Simulation summary

compound  symmetry  system  functional  remark  result  measured
Ca$_2$TiSnO$_6$  P4/mmm  on the lattice of Pb2TiSnO6  PBEsol+U  -  calculated smallest direct gap 2.804 eV  -
β-lithium aluminium hydride  -  -  PBEsol+D3(BJ)  -  lowest ω$_{opt}$(Γ) (< 0 if imaginary) 115.0 cm^-1  -
Ba2RuSnO6 (barium ruthenium tin oxide)  P4/mmm  ε_biax = -0.5% in the (001) plane  DFT-PBEsol  -  a 3.992 Å; unit-cell parameter c 8.261 Å; D$_{calc}$ 7.449 g/cm³; avg. NN distance r$_{NN}$ 2.168 Å; shortest center-to-vertex distance in the Sn coordination polyhedron 1.996 Å; longest center-to-vertex distance in the Sn coordination polyhedron 2.103 Å  -
ordered WSe$_{1.5}$S$_{0.5}$  -  2D sheet, +0.5% biaxial strain in its plane  DFT-PBEsol  doubtful  ionization potential 5.45 eV  -
NiCu$_7$  Cmmm  at 12 GPa  MACE-MPA-0 (machine-learned potential)  -  volume 11.0 Å3/atom  -
K$_3$Cl$_2$Br  I4/mmm  +2% uniaxial strain along [110]  DFT-PBEsol  -  a 4.540 Å; unit-cell parameter c 19.00 Å; D$_{calc}$ 2.275 g/cm³; avg. NN distance r$_{NN}$ 3.122 Å; shortest center-to-vertex distance in the Cl coordination polyhedron 3.097 Å; longest center-to-vertex distance in the Cl coordination polyhedron 3.246 Å  -
ilmenite-type MgSnO3  R-3  -  DFT-PBE  -  D$_{calc}$ 5.422 g/cm³; avg. NN distance r$_{NN}$ 2.064 Å; a 5.328 Å; unit-cell parameter c 14.28 Å; average of the 6 shortest interatomic distances from the Sn site 2.111 Å  a = 5.25, c = 14.09 Å (ilmenite, X-ray diffraction)
ordered Ga$_{0.25}$Al$_{0.75}$N  Cm  Cm order  PET-OMat-S (machine-learned potential)  -  volume 10.9 Å3/atom  -
YInSi2O7  C2  -2% uniaxial strain along [001]  DFT-PBE  -  hole eff. mass (directional harmonic avg.) 2.381 mₑ; strain energy 2.058 meV atom⁻¹; uniaxial stress (tension positive) -2.397 GPa  -
Ba2OI2  Cmmm  +2% uniaxial strain along [010]  WC  -  strain energy 1.112 meV atom⁻¹; uniaxial stress (tension positive) 0.528 GPa  -
Y2ScAlO6  R-3  -  DFT-PBEsol  -  Debye temperature from elastic wave velocities 585.6 K  -
MoSSe  P63mc  -  GW (G₀W₀@PBE)  -  calculated smallest direct gap 2.052 eV  -
ZrTiN2  R-3m  +1% biaxial strain in the (0001) plane  DFT-PBEsol  -  N(E) within ~0.2 eV of E$_F$ 0.376 states/eV per atom  -
MgCoO$_2$  Pmmm  +2% biaxial strain in the (100) plane  PET-OMat-S (machine-learned potential)  -  volume 10.0 Å3/atom  -
BaBC$_7$  Amm2  -  PET-OMAD-S (machine-learned potential)  -  volume 12.9 Å3/atom  -
Cu2ScAlO4  P-3m1  -  MACE-MPA-0 (machine-learned potential)  -  compression modulus 136 GPa  -
Ba$_3$CdNb$_2$O$_9$ (barium cadmium niobate)  P-3m1  -  DFT-PBE  -  D$_{calc}$ 6.349 g/cm³; avg. NN distance r$_{NN}$ 2.187 Å; a 5.932 Å; unit-cell parameter c 7.330 Å; average of the 6 shortest interatomic distances from the Nb site 2.018 Å  -
anatase TiO2  I41/amd  -0.8% biaxial strain in the (100) plane  LDA+U  -  CBM effective mass 0.60 mₑ  unstrained TiO2 (anatase, I41/amd): electron mass = 1 m_e (single crystal)
zinc-blende gallium nitride  F-43m  -  DFT (r2SCAN)  -  total energy per atom referenced to the wurtzite (B4) structure 7.12 meV atom⁻¹  -
BaCuF4  Cmc21  -2% uniaxial strain along [100]  PET-OMat-S (machine-learned potential)  -  volume 15.2 Å3/atom  unstrained BaCuF4 (Cmc21): volume = 14.46 Å³/atom (diffraction)
ordered Hf$_{0.5}$Zr$_{0.5}$O$_2$  I4$_1$/a  -  PBE0@PBE  -  calculated band gap 6.99 eV  -
Sr$_2$RuNbO$_6$  P4/mmm  -  MACE-MPA-0 (machine-learned potential)  without LO-TO splitting  highest optical phonon frequency at Γ 586 cm^-1  -
L10 CoPt  P4/mmm  -  DFT-PBEsol  -  N(E) within ~0.2 eV of E$_F$ 1.099 states/eV per atom; avg. Fermi velocity v$_F$ 3.940 10⁵ m/s; spin polarization ratio near the Fermi energy -62.21 %; largest atomic spin magnetic moment 1.855 Bohr magnetons; polarization-averaged intraband plasma energy 7.026 eV; intraband plasma energy for polarisation parallel to the basal plane 7.223 eV  ordered moment = 1.7 μB (for Co, on a powder)
Ba$_2$La$_2$Mn$_4$O$_{11}$  Cmmm  -  DFT (r2SCAN)  -  largest atomic spin magnetic moment 3.740 Bohr magnetons  -